First-principles data

## Ba8Sb3As (Amm2, No. 38)
GAM results
volume per atom: 45.5 Å^3/atom

## Ag2SiSe3 (Cmc2_1, No. 36)
rMS-RPBEl results
volume per atom: 25.2 Å^3/atom

## Na2FrAsTe4 (I-42m, No. 121)
PBEsol results
volume per atom: 38.8 Å^3/atom

## AlGaMn4 (Cmmm, No. 65), under biaxial strain of -3.6% in the (001) plane
HSE06 results
volume per atom: 10.7 Å^3/atom

## NiMoTiHf (P4mm, No. 99)
r2SCAN results
volume per atom: 15.8 Å^3/atom

## SnAlPt (F-43m, No. 216)
r²SCAN-L results
volume per atom: 19.8 Å^3/atom

## Al3BP3Sb (Amm2)
PBEsol results
volume per atom: 19.9 Å^3/atom

## CuPtSr2As2 (P-6m2, No. 187)
SCAN results
volume per atom: 22.8 Å^3/atom

## Hf3ZrMo6Cr2 (R3m)
PBEsol results
volume per atom: 16.8 Å^3/atom

## Nb4N5 (I4/m, No. 87), under biaxial strain of +1.6% in the (001) plane
PBEsol results
volume per atom: 11.3 Å^3/atom
expt.: unstrained Nb4N5 (I4/m): volume = 11.28 Å³/atom (diffraction)

## AlZn3Ca2 (Cm, No. 8)
SG4 results
volume per atom: 20.7 Å^3/atom

## Nb3HfC4 (Cmmm, No. 65)
r²SCAN+D3(BJ) results
volume per atom: 11.4 Å^3/atom

## Be4NaP3 (R-3m, No. 166)
PBEsol results
volume per atom: 14.2 Å^3/atom

## AgPd2Sr2 (Immm, No. 71)
MACE-MPA-0 (machine-learned potential) results
volume per atom: 25.3 Å^3/atom

## Cd3SeTe2 (I-4m2, No. 119)
PBEsol+D3 results
volume per atom: 30.9 Å^3/atom

## SnPtLa (P-6m2, No. 187)
r2SCAN results
volume per atom: 25.1 Å^3/atom
expt.: SnPtLa (Pnma): volume = 23.63 Å³/atom (diffraction)

## OsTi3 (Immm, No. 71)
r2SCAN results
volume per atom: 15.8 Å^3/atom

## Cs2AuBr (P4/mmm)
BEEF-vdW results
volume per atom: 45.0 Å^3/atom

## AlAg (P2_13, No. 198)
OFR2 results
volume per atom: 16.3 Å^3/atom
expt.: AlAg (R-3m): volume = 17.18 Å³/atom (diffraction)

## NiVBaP2 (I-4m2, No. 119), under biaxial strain of -0.8% in the (110) plane
SevenNet-0 (machine-learned potential) results
volume per atom: 19.1 Å^3/atom

## Cr4NbHf (F-43m, No. 216), under biaxial strain of +3% in the (110) plane
PBEsol results
volume per atom: 14.3 Å^3/atom

## Zn2IrTi (F-43m, No. 216)
SCAN+rVV10 results
volume per atom: 13.8 Å^3/atom

## Mg3Cd2ZnSe6 (P3m1)
PET-OMat-S+D3(BJ) (machine-learned potential) results
volume per atom: 26.3 Å^3/atom

## In2TaTi3C2 (P3m1, No. 156)
PBEsol results
volume per atom: 14.8 Å^3/atom

## AlInSb2 (P3m1, No. 156), under biaxial strain of +4.5% in the (11-20) plane
PET-MAD-S 1.6 (machine-learned potential) results
volume per atom: 34.0 Å^3/atom

## Sr2RuGa (R3m), -1.5% biaxial strain in the (0001) plane
r²SCAN+rVV10 results
volume per atom: 31.7 Å^3/atom

## Zr2N2Se (P6_3/mmc, No. 194), at 4 GPa
r2SCAN results
volume per atom: 15.0 Å^3/atom

## InLa (Imma, No. 74)
PET-MAD-S 1.6 (machine-learned potential) results
volume per atom: 29.8 Å^3/atom

## Co4MoTi5 (P4/mmm, No. 123)
HSE06 results
volume per atom: 13.4 Å^3/atom

## 1T-tin diselenide
r²SCAN+rVV10+SOC results
volume per atom: 26.3 Å^3/atom
expt.: volume = 25.74 Å³/atom (diffraction)

## AlAuTi (F-43m, No. 216)
PET-OMAD-S (machine-learned potential) results
volume per atom: 18.4 Å^3/atom

## NbC (niobium carbide) (Pm-3m, No. 221)
rMS-RPBEl results
volume per atom: 13.9 Å^3/atom
expt.: NbC (Fm-3m): volume = 11.16 Å³/atom (diffraction)